Formula & Space group & System & Functional & Remark & Result & observed \\
\hline
face-centered cubic Ru & - & - & rSCAN & - & incompressibility 333 GPa & Ru (P63/mmc): bulk modulus 320.8 GPa (300 K) \\
rhombohedral PtCoOSe & #160 & (0001) in-plane biaxial strain of +1.6% & GGA-PBEsol & - & calculated bandgap energy 0.00 eV & - \\
orthorhombic ordered Hf$_{0.75}$Zr$_{0.25}$O$_{2}$ & #38 & (001) in-plane biaxial strain of +1.5% & HSE06@PBE & - & calculated bandgap energy 6.10 eV & - \\
PbFe2TiO6 & R3 & +1% biaxial strain in the (0001) plane, other dimensions held & PBE+U & - & calculated lowest direct bandgap 1.637 eV & - \\
hexagonal Ni$_{4}$CuAl$_{5}$ & #187 & - & DFT-LDA & - & cell volume per atom 12.0 Å³ per atom & - \\
TiWCo3Ni3 & Pmm2 & - & GGA-PBE & - & electronic density of states near the Fermi level (within about 0.2 eV) 0.601 states/eV per atom; spin polarization near E$_{F}$ -38.53 %; largest single-site spin moment (m$_{max}$) 0.326 Bohr magnetons & - \\
hexagonal TiTaSi$_{2}$ & #187 & - & r2SCAN meta-GGA & - & lowest ω$_{opt}$(Γ) (< 0 if imaginary) 138.0 1/cm & - \\
triclinic CdSnSiGeO$_{7}$ & #1 & (001) in-plane biaxial strain of -1% & SevenNet-0+D3(BJ) (machine-learned potential) & - & cell volume per atom 12.6 Å³ per atom & - \\
CdI2-type SnSe$_{2}$ & - & - & DFT-LDA & - & C$_{33}$ 41.95 GPa; C$_{44}$ 14.78 GPa; isotropic Poisson ratio (VRH) 0.290 & - \\
NiO & Fm-3m & +2% biaxial strain in the (001) plane & r2SCAN meta-GGA & not the ground state; doubtful & cell volume per atom 9.4 Å³ per atom & unstrained NiO (Fm-3m): volume 9.12 Å³/atom (diffraction) \\
tetragonal perovskite BaTiO$_{3}$ & - & +1% uniaxial deformation along [001], cell otherwise fixed & GGA-PBEsol & - & strain energy E$_{s}$ 0.367 meV/atom; tension-positive uniaxial stress 1.264 GPa & - \\
AlTaO4 & I41md & - & GGA-PBEsol & - & cell volume per atom 10.3 Å³ per atom & AlTaO4 (C2/m): volume 11.73 Å³/atom (diffraction) \\
BaSrPI & R3m & - & GGA-PBE & doubtful & directional harmonic mean hole mass ⟨1/m$_{h}$*⟩⁻¹ 1.554 m₀ & - \\
orthorhombic TaNbO$_{5}$ & #31 & ε_[001] = +3%, uniaxial & PBE0@PBE & - & calculated lowest direct bandgap 5.382 eV & - \\
Ba2LaCu2TlO7 & Pmm2 & +0.5% uniaxial strain along [001] & GGA-PBEsol & - & calculated bandgap energy 0.00 eV & - \\
trigonal Pb$_{4}$C$_{3}$Ge & #156 & - & r2SCAN meta-GGA & - & electronic density of states near the Fermi level (within about 0.2 eV) 0.300 states/eV per atom & - \\